Compound, Space group, System, Method, Remark, Result, lab value
BaGa2Se2Te2, No. 66, -, vdW-DF3-opt1, -, hole effective mass (harmonic mean over directions) 0.648 m₀, -
Cs2Li3At5, C2/m, -, PBEsol, -, formation energy per atom -1.31 eV per atom, -
LuCuOS, R-3m, -, HSE06, doubtful: it includes the strain energy of another functional's geometry, formation energy per atom -2.17 eV per atom, -
Nb7Ir, No. 139, keeping the V7Ir lattice, PBEsol, -, lowest ω_opt(Γ) (< 0 if imaginary) 176.8 cm⁻¹, -
oxygen, No. 136, under 1.5 GPa pressure, HSE06+D3, doubtful: two programs disagree under rVV10, lowest ω_opt(Γ) (< 0 if imaginary) 15.56 cm⁻¹, -
Nb2MoZn, No. 123, -1.5% uniaxial strain parallel to [110], HSE06, without LO-TO splitting, highest phonon wavenumber at q = 0 (without LO–TO splitting) 259 cm⁻¹, -
Ba2SrZn, P4mm, -, r2SCAN, -, formation energy per atom -0.08 eV per atom, -
CaMgAl, No. 129, under 2 GPa pressure, PBEsol, -, atomic volume 24.4 A^3/atom, -
Pt2SSe, No. 115, -, PBEsol, without LO-TO splitting, highest phonon wavenumber at q = 0 (without LO–TO splitting) 431 cm⁻¹, -
Sc2SSe2, No. 71, -, PBEsol on HSE06 bands + SOC, -, mean mobility of electrons over crystal directions at 300 K 89.68 cm2/V·s; hole mobility μ_h at 300 K (averaged over directions) 145.8 cm2/V·s, -
antiperovskite Ni3ZnC, -, ε_biax = +0.8% in the (001) plane, HSE06, -, computed E_g 0.00 eV, -
1T-tin diselenide, No. 164, +1.5% uniaxial strain parallel to [1-100], r2SCAN+D3(BJ), doubtful, κ_ph ∥ c at 300 K 1.642 W m⁻¹ K⁻¹, "unstrained SnSe2 (P-3m1): thermal conductivity 0.9 W/(m K) (single crystal, along c, 300 K, laser flash)"
Mo6RhAl, No. 200, -, PBEsol, -, resistivity ρ at 300 K 78.7 uOhm cm, -
Y3AsTe2, No. 164, ε_biax = -0.75% in the (0001) plane, HISS+SOC, -, computed E_g 0.00 eV, -
ZrSc2Pt3Pd3In3, No. 44, ε_biax = +1% in the (100) plane, HISS, -, atomic volume 17.7 A^3/atom, -
Nb4ZrS9Te, No. 156, -, HSE06+D3(BJ), -, computed E_g 0.00 eV, -
FePd3Al4, No. 123, -, SOGGA, without LO-TO splitting, highest phonon wavenumber at q = 0 (without LO–TO splitting) 393 cm⁻¹, -
MgBeCu2F8, No. 2, -, r2SCAN, doubtful: the cell and its end members may not have kept one structure, ΔE_mix vs. P21/c MgCuF4 and P21/c BeCuF4 9.048 meV/atom, -
ZnSiSb2, No. 33, -, PBEsol, without LO-TO splitting, highest phonon wavenumber at q = 0 (without LO–TO splitting) 346 cm⁻¹, -
MgZr3, No. 187, -, r2SCAN, -, formation energy per atom 0.05 eV per atom, -
YPd3Al2, No. 191, -, LDA, -, formation energy per atom -0.91 eV per atom, -
Mg5CdS2Se4, No. 1, -, PBEsol, -, electron effective mass 0.19 m₀, -
LuRhF6, No. 148, -, PBEsol, without LO-TO splitting, highest phonon wavenumber at q = 0 (without LO–TO splitting) 620 cm⁻¹, -
Mg2CuGaS4, No. 121, -, PBEsol, -, electron effective mass 0.20 m₀, -
V5WC3, No. 156, -, HSE06, -, formation energy per atom -0.55 eV per atom, -
Ca2PtH4, I4/mmm, -, PBEsol, -, formation energy per atom -0.66 eV per atom, -
epsilon-titanium monoxide, -, -, HISS, -, mean density of states in a window of roughly ±0.2 eV centred on E_F 0.051 states/eV per atom, -
stannite Cu2CdSnS4, I-42m, at 3 GPa, PBEsol, without LO-TO splitting, highest phonon wavenumber at q = 0 (without LO–TO splitting) 357 cm⁻¹, -
CdSn2Se2Te, No. 156, -, HSE06, -, atomic volume 27.7 A^3/atom, -
Cs2CdSe2, No. 72, -, r2SCAN, -, electron effective mass 0.28 m₀, -
BaPdCuGa, No. 160, -, r2SCAN, -, lattice parameter a 4.389 Å; c-axis length 16.79 Å; mass density 6.704 g/cc; average nearest-neighbour interatomic distance 2.703 Å; shortest bond length from Pd to its first coordination sphere 2.554 Å; maximum first-shell bond length around palladium 2.639 Å, -
Sr2CaIn3Bi6, No. 12, [001]–[010] shear strain: +4.5%, r2SCAN, -, average nearest-neighbour interatomic distance 3.375 Å; shortest bond length from Sr to its first coordination sphere 3.498 Å; maximum first-shell bond length around strontium 3.667 Å, -